Benchmark for Zn3As2 (Pn-3m)

Lattice constant a
- measured: 5.81 Å (diffraction)
- calculated, r2SCAN meta-GGA: 5.857 Å
- calculated, DFT (PBEsol): 5.839 Å

Volume
- measured: 19.61 Å³/atom (diffraction)
- calculated, PBE+D3(BJ): 20.32 Å³/atom
- calculated, DFT (PBE): 20.73 Å³/atom
- calculated, RPBE: 21.38 Å³/atom
- calculated, PET-OMAD-S (machine-learned potential): 19.96 Å³/atom
- calculated, PET-OMat-S (machine-learned potential): 21.23 Å³/atom
- calculated, DFT (PBEsol): 19.89 Å³/atom
- calculated, PET-MAD-S 1.6 (machine-learned potential): 20.05 Å³/atom
- calculated, r2SCAN meta-GGA: 20.09 Å³/atom
- calculated, AM05: 19.97 Å³/atom
- calculated, PW91: 21.21 Å³/atom
- calculated, HSE06 hybrid DFT: 20.52 Å³/atom
- calculated, PBE+D3: 20.15 Å³/atom